Simulation summary

YPt3B (Pm-3m) by PBE => V/N 16.3 Å^3/atom
MnFePtNi (P4mm, #99), -1.5% (100) biaxial strain by LDA => V/N 11.6 Å^3/atom
In6Se7 (P2_1/m, #11) by PBEsol => V/N 25.3 Å^3/atom [observed: In6Se7 (P21): volume 25.55 Å³/atom (diffraction)]
Ge2SiN4 (Cc, #9), +3% (100) biaxial strain by PET-MAD-S 1.6 (machine-learned potential) => V/N 11.1 Å^3/atom
Ta2CS (R-3m), -3.6% biaxial strain in the (10-10) plane by PET-OMAD-S (machine-learned potential) => V/N 13.0 Å^3/atom
K2Na2OI2 (I4/mmm) by PBEsol => V/N 30.2 Å^3/atom
InGa2As3 (I-4m2), +1.2% biaxial strain in the (001) plane by GFN1-xTB (tight binding) => V/N 24.8 Å^3/atom
ScBi2FeO6 (R3), +2% biaxial strain in the (0001) plane by PBE => V/N 14.0 Å^3/atom
GeSiO4 (P-6m2, #187), at p = 2 GPa by rigid-ion Morse (force field) => V/N 18.6 Å^3/atom
Ga4Al3Sb7 (R3m, #160) by LDA => V/N 28.0 Å^3/atom
Ga3AlO6 (Cm), -0.5% biaxial strain in the (001) plane by GFN1-xTB (tight binding) => V/N 11.0 Å^3/atom
zinc telluride by PBEsol => V/N 27.9 Å^3/atom [observed: volume 28.22 Å³/atom (diffraction)]
CdPtCl6 (R-3m, #166) by PBE+D3(BJ) => V/N 29.2 Å^3/atom
V2FeAu (P4/mmm) by PBEsol => V/N 13.4 Å^3/atom
elemental rhodium (P6_3/mmc, #194) by AM05 => V/N 13.5 Å^3/atom [observed: Rh (Fm-3m): volume 13.75 Å³/atom (diffraction)]
zirconium monophosphide (Fm-3m, #225), at p = 7.5 GPa by r2SCAN => V/N 17.6 Å^3/atom [observed: ZrP (Fm-3m) at ambient pressure: volume 18.30 Å³/atom (diffraction)]